First-principles data

Formula, Space group, System, Functional, Remark, Result, measured
ordered Zr₀.₅Ti₀.₅TaNb₂Ge₂, No. 107, -, r²SCAN-L, -, density of states within about 0.4 eV of the Fermi level 0.470 states/eV per atom, -
MnRe₃Ga₄Si₄, No. 107, -, r2SCAN, -, lattice constant a 4.469 Å; lattice constant c 15.98 Å; density 10.46 g/cm³; mean distance to the nearest neighbour 2.528 Å; shortest distance from Ga to its first shell of neighbours 2.576 Å; longest distance from Ga to its first shell of neighbours 3.160 Å, -
CsMg₄PAs₂, No. 123, -, PET-MAD-S 1.6+D3(BJ) (machine-learned potential), without LO-TO splitting, highest zone-center phonon 329 cm⁻¹, -
Au₂PdIn, No. 119, -, PBEsol, without LO-TO splitting, highest zone-center phonon 158 cm⁻¹, -
CaMn₂O₈, No. 164, -, r²SCAN+D3(BJ), doubtful, hole mass (harmonic mean over directions) 2.864 m_e, -
Cu₂AlBSe₄, No. 82, -, mBEEF, -, electron effective mass 0.17 electron masses, -
A15 Mo₃Ga, -, -, r2SCAN, -, volume 15.1 Å³ per atom, "volume 15.05 Å³/atom (45 K, diffraction)"
Ga4Al3PAs6, R3m, -1.5% uniaxial strain along [0001], HSE06, without LO-TO splitting, highest zone-center phonon 418 cm⁻¹, -
CaScLi2Ga2, P-3m1, "+4.5% biaxial strain in the (0001) plane, other dimensions held", PBEsol, without LO-TO splitting, highest zone-center phonon 348 cm⁻¹, -
TaAl, No. 198, -, TM, -, density of states within about 0.2 eV of the Fermi level 0.803 states/eV per atom, -
CrB-type SrSi, No. 63, -, PET-OMAD-S (machine-learned potential), -, elastic Debye temperature 308.6 K, -
B₄P₃N, No. 44, +2% biaxial strain in the (010) plane, evGW@r²SCAN, -, calculated smallest direct gap 1.474 eV, -
ScIrRhGa, No. 216, on the lattice of ScIrCoGa, LDA (VWN), -, density of states within about 0.2 eV of the Fermi level 0.131 states/eV per atom, -
YNi₄Al, No. 65, -, r2SCAN, -, formation energy -0.50 eV per atom, -
Ta₂TiN₃, No. 190, -, PBEsol, -, lowest optical phonon at the zone centre (negative if imaginary) 150.6 cm⁻¹; resistivity from phonons at 300 K (in the basal plane) 25.34 μΩ cm; resistivity from phonons at 300 K (along c) 16.56 μΩ cm; electron-phonon coupling constant λ 0.304; electrons' mean free path at 300 K 9.791 nm, -
Nb2W5, R-3m, -, PBEsol, -, elastic constant C33 428.7 GPa; elastic constant C44 138.1 GPa; Poisson's ratio (Hill average) 0.305; longitudinal speed of sound in a polycrystal 5.261 km/s; transverse speed of sound in a polycrystal 2.787 km/s; elastic Debye temperature 367.3 K, -